rhombohedral TiHfPb2O6 (space group R3m) by HSEsol -> theoretical lowest direct band-gap energy E_dir 4.223 eV
rhombohedral MgBaSeTe (space group R3m) by DFT (PBE) -> cell parameter a 4.471 Å, c 21.93 Å, density ρ 4.831 g/cc, average nearest-neighbour interatomic distance 3.048 Å
rhombohedral AuSbTe2 (space group R3m) by DFT (PBE) -> D(E) averaged from about 0.2 eV below to about 0.2 eV above EF 0.568 states/eV per atom, average electron speed at the Fermi level 8.679 10⁵ m/s
CuAl2Se4 (space group Fd-3m) by SCAN (remark: doubtful: it includes the strain energy of another functional's geometry) -> heat of formation -0.71 eV per atom
cubic perovskite BiAlO3 (space group Pm-3m) by PBEsol+D3 (remark: doubtful) -> hole eff. mass (directional harmonic avg.) 1.270 m_e
cubic ordered Sc0.75In0.25N (space group P-43m), +1% biaxial strain parallel to (111) by GW (G₀W₀@PBEsol) -> theoretical Eg 2.87 eV
Tl4O3, two-dimensional structure, isotropic in-plane strain of +2% by DFT (PBEsol) -> IP 4.73 eV
rhombohedral InSbSe3 (space group R3m) by PBEsol+D3 -> heat of formation -0.43 eV per atom
NbCrC (space group P4/nmm) by DFT (PBEsol) -> mean atomic volume 11.3 Å³/atom
cubic GaAgPtIn (space group F-43m) by DFT (PBE) -> mean atomic volume 18.4 Å³/atom
hexagonal ordered In0.5Ga0.5S (space group P-6m2) by GW (G₀W₀@PBE) -> theoretical lowest direct band-gap energy E_dir 1.876 eV
ThNi5 (space group P6/mmm) by DFT (PBEsol) -> density ρ 10.79 g/cc, average nearest-neighbour interatomic distance 2.484 Å, cell parameter a 4.870 Å, c 3.935 Å, mean first-shell distance at the Ni site 2.424 Å; vs lab value: a = 4.941, c = 4 Å (D2d)
cubic Sn2Au (space group Fm-3m) by SevenNet-0 (machine-learned potential) -> lowest zone-centre optic mode frequency (negative when imaginary) 80.80 cm⁻¹
trigonal V4Sn2C3Ge3 (space group P3m1), same cell size and shape as Sn2Si4C3Ge3 by DFT (PBEsol) -> theoretical Eg 0.00 eV
In3P2As (space group Cm) by MACE-MPA-0 (machine-learned potential) -> lowest zone-centre optic mode frequency (negative when imaginary) 51.93 cm⁻¹
Cr2CoPb (space group Fm-3m), on the lattice of Cr2CoGa by DFT (PBE) (remark: doubtful) -> net magnetization 1.64 Bohr magnetons per atom
gamma-titanium monohydride (space group P4_2/mmc), -2.4% biaxial strain parallel to (001) by DFT (r2SCAN) -> average electron speed at the Fermi level 2.801 10⁵ m/s, mean in-plane stress σ∥ (positive = tensile) -5.299 GPa
hexagonal ordered TiTe0.25S0.75 (space group P-6m2), under +1.5% shear between [1-100] and [11-20] by GFN1-xTB (tight binding) -> theoretical Eg 0.00 eV
trigonal Cd2CaP2 (space group P-3m1), at 6 GPa by PBE+D3(BJ) -> theoretical lowest direct band-gap energy E_dir 1.206 eV; vs lab value: Cd2CaP2 (P-3m1) at ambient pressure: band gap 1.58 eV (powder, photoluminescence)
tetragonal ordered W0.75Mo0.25S3 (space group P4/mmm) by DFT (PBE) -> theoretical Eg 0.00 eV
orthorhombic Ni9PtFeMn (space group Amm2), +1.5% uniaxial strain parallel to [100] by DFT (PBEsol) (remark: doubtful) -> stress along the uniaxial loading direction (positive for tension) 2.432 GPa
tsumoite (bismuth monotelluride), -0.5% biaxial strain parallel to (0001) by PET-OMat-S+D3(BJ) (machine-learned potential) -> mean atomic volume 33.8 Å³/atom; vs lab value: unstrained BiTe (P-3m1): volume 33.94 Å³/atom (diffraction)
hexagonal sodium sulfide (space group P6_3/mmc) by WC -> hole eff. mass (directional harmonic avg.) 0.548 m_e
CaCu5-type Co5La (space group P6/mmm) by vdW-DF2 -> D(E) averaged from about 0.2 eV below to about 0.2 eV above EF 1.637 states/eV per atom, spin polarization ratio near the Fermi energy -81.53 %, maximum spin magnetic moment on a single atom 1.437 μB; vs lab value: ordered moment 1.6 μB (for Co, 293 K, time-of-flight neutron powder diffraction)
ZrNbC (space group P2/m) by PET-OMat-S (machine-learned potential) -> mean atomic volume 15.7 Å³/atom
tetragonal NbHfPb2O6 (space group P4/mmm), -1.2% biaxial strain parallel to (110) by MACE-MPA-0 (machine-learned potential) -> ΔE vs. the undeformed cell 3.074 meV per atom, mean in-plane stress σ∥ (positive = tensile) -2.953 GPa
cubic SnSi2 (space group Fm-3m) by PET-OMat-S (machine-learned potential) -> mean atomic volume 23.9 Å³/atom
Mo3InSe3 (space group P63/m), -1.5% uniaxial strain along [11-20] by DFT (PBE) -> ΔE vs. the undeformed cell 0.472 meV per atom, stress along the uniaxial loading direction (positive for tension) -0.376 GPa
Hf2SeSCl4 (space group P4/mmm) by DFT (PBE) -> mean atomic volume 31.8 Å³/atom
orthorhombic GaIn2Te2Se (space group Immm) by DFT (PBEsol) -> mean atomic volume 26.2 Å³/atom
monoclinic CdPb3Se4 (space group C2/m), +1.5% biaxial strain parallel to (100) by WC -> theoretical lowest direct band-gap energy E_dir 0.823 eV
tetragonal manganese(II) chloride (space group P4_2/nmc), same cell size and shape as ZnCl2 by SevenNet-0+D3(BJ) (machine-learned potential) -> Voigt–Reuss–Hill shear modulus 4.59 GPa, VRH Young's modulus 13.02 GPa, elastic stiffness c11 45.64 GPa, elastic stiffness c12 17.05 GPa, elastic stiffness c13 22.42 GPa, elastic stiffness c33 28.57 GPa